DFT results

As measured, HfSrO3 (Pnma) has a band gap of 6.1 eV (film, spectroscopic ellipsometry).
Q: What does PBEsol give for HfSrO₃ (space group Pnma)?
A: The calculated energy band gap is 4.18 eV.

In experiments on bulk PdSi (B31, Pnma), the band gap is 0 eV (a metal, no gap).
Task: estimate the PBEsol result for the (001) PdSi surface (space group P4/nmm) (film thickness 20.1 Å).
Answer: calculated energy band gap 0.00 eV

Task: estimate the optB88-vdW result for the (11-20) Li₂FCl surface (space group P3m1) (film thickness 14.2 Å).
Answer: ionization energy 7.51 eV

Task: estimate the PBEsol result for the (11-20) TaSiC₂ surface (space group R3m) (film thickness 4.8 Å).
Answer: ⟨dNN⟩ 1.889 angstrom, film thickness measured between the outermost atomic centers 3.372 angstrom and minimum interatomic distance 1.815 angstrom

Task: estimate the r2SCAN+D4 result for the (010) AlAuAsBr surface (space group Cc) (film thickness 18.2 Å).
Answer: calculated Eg^dir 2.020 eV

Q: What does r2SCAN give for a neutral Ti vacancy (site 2 of 2) in HfTi3Si8 (space group C222) (36-atom cell)?
A: The DOS near EF (about ±0.4 eV) is 0.371 states/eV per atom.

Q: What does r2SCAN give for Sn3S2Se4 (space group C2/m) (remark: doubtful: it includes the strain energy of another functional's geometry)?
A: The formation energy per atom is -0.44 eV atom⁻¹.

Task: estimate the r2SCAN+rVV10 result for the (11-20) PtCoSi₄ surface (space group R-3m) (film thickness 5.8 Å).
Answer: DOS near EF (about ±0.2 eV) 0.414 states/eV per atom

Task: estimate the r2SCAN+rVV10 result for Ge₂Sb₄Se₃Te₅ (space group Cm).
Answer: mean atomic volume 29.1 Å3/atom

Q: What does PBEsol give for Ga₃InAl₂As₄N₂ (space group Cm)?
A: The avg. distance from As to its 4 NNs is 2.473 angstrom and the avg. distance from N to its 4 NNs is 2.016 angstrom.

Q: What does PBE give for the (11-20) AlB₃N₄ surface (space group P3m1) (film thickness 5.4 Å)?
A: The ionization energy is 5.47 eV.

Q: What does rev-vdW-DF2 give for the (010) NiFeB₂ surface (space group P2₁/m) (film thickness 9.1 Å) (remark: doubtful)?
A: The DOS near EF (about ±0.2 eV) is 0.446 states/eV per atom.

Task: estimate the PBE result for ZrHfCN (space group P3m1).
Answer: mean atomic volume 12.4 Å3/atom

Experimentally, TiO2 (anatase, I41/amd) has a band gap of 3.3 eV (powder, UV-vis diffuse reflectance).
Q: What does r2SCAN give for TiO₂ (space group P4₂/nmc)?
A: The calculated energy band gap is 2.84 eV.

Task: estimate the PBEsol result for SnSiGe₂ (space group Cm).
Answer: lattice constant a 13.62 angstrom, lattice constant b 4.122 angstrom and unit-cell parameter c 11.67 angstrom

Q: What does r2SCAN give for the (100) surface of GeSiO4 (space group P-421m) (4.4 Å film)?
A: The CBM depth below vacuum is 3.85 eV.

Q: What does PET-OMat-S (machine-learned potential) give for the (010) marcasite-type FeSe₂ surface (space group Pnnm) (film thickness 14.5 Å)?
A: The E_surf is 0.82 J/m2.

Task: estimate the vdW-DF-cx result for Cd substituting for Al (site 7 of 7) in WAl4 (space group P1) (1 in 24) (remark: doubtful: it includes the strain energy of another functional's geometry).
Answer: substitution energy E_sub 1.03 eV

When ZnS (phase not stated) is measured, the band gap is 3.6 eV (300 K).
Task: estimate the r2SCAN result for 9R-ZnS.
Answer: calculated width of the largest electronic gap close to EF 2.611 eV and calculated occupied-unoccupied gap 2.611 eV

Q: What does PET-MAD-S 1.6 (machine-learned potential) give for TiZrCS (space group R3m)?
A: The formation energy per atom is -1.46 eV atom⁻¹.

Q: What does GFN1-xTB (tight binding) give for B2PN (space group Cm)?
A: The hole effective mass (harmonic mean over directions) is 0.619 m₀, the VRH shear modulus G is 203.6 GPa, the VRH-averaged elastic modulus E is 476.2 GPa, the max. Γ phonon freq. (computed cell) is 981.6 1/cm, the energy of mixing ΔE_mix (reference states: BN and BP, both in space group P63mc) is 327.5 meV/atom and the Poisson's ratio (Hill) is 0.169.

Task: estimate the MACE-MPA-0+D3(BJ) (machine-learned potential) result for an I-on-Se substitution (site 1 of 3) in Ga₄TeSe₃ (space group P3m1) (biaxial ε∥ = +2.4% on (0001), doping level 1/12).
Answer: substitution energy E_sub 0.22 eV

Q: What does PBE give for an As-on-Se substitution (site 1 of 4) in a sheet of Sn₂GeS₂Se₄ (25% As substitution) (remark: doubtful)?
A: The net spin magnetic moment per cell is 0.193 Bohr magnetons and the maximum local spin moment is 0.035 Bohr magnetons.

Task: estimate the HSE06@PBE result for a neutral native Cl interstitial in CsICl₂ (space group R-3m) (supercell of 32 atoms).
Answer: calculated occupied-unoccupied gap 1.341 eV, net spin magnetic moment per cell 1 Bohr magnetons and maximum local spin moment 0.194 Bohr magnetons